Calculated properties

Fe3CoPtNi in P4mm, No. 99 by DFT-PBEsol -> volume 12 Å³/atom
Fe3Co3PdNi5 in Pmm2, No. 25, at 4 GPa by DFT-PBEsol -> volume 11 Å³/atom
Sb4Te3 in R-3m, No. 166, +2.4% uniaxial strain along [0001] by rev-vdW-DF2 -> volume 33 Å³/atom; vs measured: unstrained Sb4Te3 (R-3m): volume 31.50 Å³/atom (293 K, diffraction)
ScInSe2 in R3m, No. 160 by DFT-PBEsol -> volume 24 Å³/atom
B2 ruthenium aluminide by HISS+SOC -> volume 13 Å³/atom; vs measured: volume 13.39 Å³/atom (diffraction)
InTe2 in C2/m, No. 12 by WC -> volume 31 Å³/atom
AgCu4CoSn2 in Pmm2, No. 25, +1% biaxial strain in the (010) plane by DFT (r2SCAN) -> volume 15 Å³/atom
Bi2AlS4I in C2/m, No. 12, +2% biaxial strain in the (001) plane by DFT (r2SCAN) -> volume 27 Å³/atom